Crystal, Symmetry, System, Method, Remark, net magnetization [μB/atom], measured
CrB2, -, "(11-20)-oriented film, ~7 Å thick, outermost Cr replaced by Mo", DFT-LDA, -, 0.0, -
Co3Ag3Cu3In2Pd, P3m1, -, DFT (PBEsol), -, 0.4, -
NiPt, -, "(100)-oriented film, roughly 9 Å in thickness, a {111} face of the cubic parent, outermost platinum substituted with copper", DFT (PBE), -, 0.4, -
Heusler MnCo2Si, Fm-3m, -, vdW-DF2, -, 1.2, "saturation moment per atom 1.25 μB (Heusler L2_1, low temperature magnetometry)"
Fe3NiB2, Fmm2, "(110) surface, 3.5 Å film", DFT-LDA, -, 1.0, -
FeI2, P-3m1, "sheet, 3 layers", DFT (PBE), not the ground state, 1.3, -
Ru2FePb(1 1 0) surface, Fm-3m, slab thickness = 11.0 Å, DFT-LDA, -, 0.9, -
Ti2GaSi, -, "(010)-oriented film, about 10 Å thick, orientation given in the ordered crystal's axes, with cadmium in place of the outermost gallium", DFT (PBE), -, 0.2, -
Fe6AlAsN2, I-42m, -, DFT (PBE), -, 0.4, -
rock-salt NiO(1 1 0) surface, -, slab thickness = 5.8 Å, DFT (PBEsol), not the ground state; doubtful, 0.2, -
CoFe, -, "(100) film, about 8 Å thick", PBE+rVV10L, -, 2.2, -
rutile VO2, P42/mnm, "(001) surface, 5.7 Å film", vdW-DF2, -, 0.3, -
MnFe(1 1 0) surface, Pm-3m, slab thickness = 5.9 Å, DFT-LDA, -, 1.4, -
L11 PtCo(11-20) surface, -, slab thickness = 5.4 Å, DFT (PBE), -, 1.2, -
MnFe2, Fmmm, -, DFT (PBEsol), -, 1.6, -
hexagonal FeTe, P63/mmc, "(10-10) surface, 3.6 Å film", DFT (PBE), -, 1.2, -